Comparing methods with experiment: formation energy

### Bi2S3 (Pnma)
| source | value | notes |
|---|---|---|
| experiment | -143.1 kJ/mol, or -0.2966 eV/atom | formation enthalpy, 298 K, tabulated standard enthalpy of formation |
| HSE06+D3 | -0.434 eV/atom | calculated |
| r2SCAN+rVV10 | -0.399 eV/atom | calculated |
| r2SCAN+D4 | -0.394 eV/atom | calculated |
| PBEsol | -0.358 eV/atom | calculated |

### BaB6 (Pm-3m)
| source | value | notes |
|---|---|---|
| experiment | -79.6 kcal/mol, or -0.493 eV/atom | formation enthalpy, 298 K |
| r2SCAN | -0.503 eV/atom | calculated |
| HSE06 | -0.462 eV/atom | calculated |
| rVV10 | -0.456 eV/atom | calculated |
| LDA | -0.45 eV/atom | calculated |
| r2SCAN+D3 | -0.511 eV/atom | calculated |
| PBE | -0.432 eV/atom | calculated |
| optB88-vdW | -0.482 eV/atom | calculated |
| PBEsol | -0.441 eV/atom | calculated |

### IrS2 (Pnma)
| source | value | notes |
|---|---|---|
| experiment | -138 kJ/mol, or -0.4768 eV/atom | formation enthalpy |
| experiment | -34.6 kcal/mol, or -0.5 eV/atom | formation enthalpy, 298 K |
| experiment | -133.1 kJ/mol, or -0.4598 eV/atom | formation enthalpy, orthorhombic, 298 K |
| LDA | -0.561 eV/atom | calculated |
| PBEsol | -0.508 eV/atom | calculated |
| OFR2 | -0.488 eV/atom | calculated |
| PBE0 | -0.575 eV/atom | calculated |
| revPBE | -0.314 eV/atom | calculated |
| r2SCAN | -0.52 eV/atom | calculated |
| HSE06 | -0.558 eV/atom | calculated |
| PBE | -0.411 eV/atom | calculated |

### rock-salt BaTe (Fm-3m)
| source | value | notes |
|---|---|---|
| experiment | -64.4 kcal/mol, or -1.4 eV/atom | formation enthalpy, 298 K |
| PBE | -1.819 eV/atom | calculated |
| LDA | -1.814 eV/atom | calculated |
| revPBE+D3 | -1.787 eV/atom | calculated |
| r2SCAN+D4 | -2.121 eV/atom | calculated |
| SCAN | -2.043 eV/atom | calculated |
| PBE0 | -2.087 eV/atom | calculated |
| PBEsol | -1.792 eV/atom | calculated |
| HSE06 | -2.051 eV/atom | calculated |